Simulation summary

Calculations on Al₃InSb₄ (P3m1) with DFT (r2SCAN) yield a volume of 30.8 Å³/atom. With DFT (r2SCAN), we obtain for Hf₈Ge₃Si₅O₃₂ (P4̄) a volume of 9.9 Å³/atom. With DFT (r2SCAN), we obtain for B2 ScCu (Pm-3m) (no spin) a volume of 16.9 Å³/atom. In experiments on ScCu (Pm-3m), the volume is 17.26 Å³/atom (diffraction). With optB86b-vdW, we obtain for InAsS (P3m1) a volume of 25.6 Å³/atom. Calculations on ZnSiAs2 (P-42c) with DFT (r2SCAN) yield a volume of 21.4 Å³/atom. Calculations on Ca₂Si₃O₈ (P1̄) with hybrid DFT (HSE06) yield a volume of 17.6 Å³/atom. Calculations on AlVFe₂ (P3̄m1) with DFT (r2SCAN) yield a volume of 11.3 Å³/atom. With DFT (r2SCAN), we obtain for AcLuGdO₃N (Pnma) a volume of 14.8 Å³/atom.